DFT results

NaTlO (space group P63mc), +1% biaxial strain in the (0001) plane
functional: r²SCAN
theoretical band gap: 1.37 eV

Cs3ClBr2 (space group P-6m2)
functional: PET-MAD-S 1.6 (machine-learned potential)
lowest optical phonon at the zone centre (negative if imaginary): 33.60 cm⁻¹

BaPb3Al2Bi2O12 (space group I4mm)
functional: r²SCAN
formation energy: -1.75 eV per atom

NiSi2 (space group I4/mmm)
functional: SevenNet-l3i5 (machine-learned potential)
remark: doubtful: it relaxed to a cell whose proportions differ from the given one's by over 8%
volume: 12.0 Å³ per atom
experimental value: NiSi2 (Fm-3m): volume = 13.17 Å³/atom (diffraction)

Ga3P2Sb (space group P3m1), same cell size and shape as In3P2Sb
functional: r²SCAN
mean distance to the nearest neighbour: 2.567 Å
mean distance from the Ga site to its 4 nearest neighbours: 2.655 Å

YNbO4 (space group I-4m2), external pressure of 8 GPa
functional: PET-MAD-S 1.6+D3(BJ) (machine-learned potential)
volume: 14.0 Å³ per atom
experimental value: YNbO4 (C2/c) at ambient pressure: volume = 12.22 Å³/atom (diffraction)

Pb2SiO4 (space group I4/mmm)
functional: GGA-PBE
density: 8.953 g/cm³
mean distance to the nearest neighbour: 2.049 Å
lattice constant a: 3.744 Å
lattice constant c: 13.40 Å
mean distance from the Pb site to its first shell of neighbours: 2.650 Å
experimental value: Pb2SiO4 (P2/m): density = 7600 kg/m³

La2CoTi3O10 (space group I-4m2)
functional: r²SCAN
largest spin moment on one atom: 2.720 μB

BaCaO2 (space group P-6m2)
functional: GGA-PBE
remark: without LO-TO splitting
highest zone-center phonon frequency: 456 cm⁻¹

Sc3AlN4 (space group P-43m), uniaxial strain ∥ [110]: -1.5%
functional: SevenNet-0+D3(BJ) (machine-learned potential)
lowest optical phonon at the zone centre (negative if imaginary): 207.7 cm⁻¹

ScCdInO4 (space group Imma), under uniaxial strain of +3% in the [100] direction, other dimensions fixed
functional: MACE-MPA-0 (machine-learned potential)
energy relative to the unstrained cell: 8.056 meV/atom
uniaxial stress, positive in tension: 6.008 GPa

Hf3GeO8 (space group P-4m2)
functional: LDA
volume: 10.4 Å³ per atom

3R-WSe2
functional: GFN1-xTB (tight binding)
remark: doubtful: it relaxed to a cell whose proportions differ from the given one's by over 8%
volume: 18.7 Å³ per atom
experimental value: WSe2 (P63/mmc): volume = 20.15 Å³/atom (diffraction)

IrPtSi2 (space group Pmn21), uniaxial strain ∥ [100]: +1%
functional: r²SCAN
lattice constant a: 3.581 Å
lattice constant b: 5.438 Å
lattice constant c: 6.024 Å
density: 12.56 g/cm³
mean distance to the nearest neighbour: 2.400 Å
shortest distance from Pt to its first shell of neighbours: 2.399 Å

Zr2WSiO8 (space group R3m), uniaxial strain ∥ [0001]: +1.5%
functional: r²SCAN
lattice constant a: 5.903 Å
lattice constant c: 31.07 Å
density: 2.776 g/cm³
mean distance to the nearest neighbour: 1.780 Å
shortest distance from Zr to its first shell of neighbours: 1.963 Å
longest distance from Zr to its first shell of neighbours: 1.994 Å

HfPtS4 (space group P3m1), same cell size and shape as HfSnS4
functional: r2SCAN+rVV10
remark: doubtful
hole mass (harmonic mean over directions): 1.632 m_e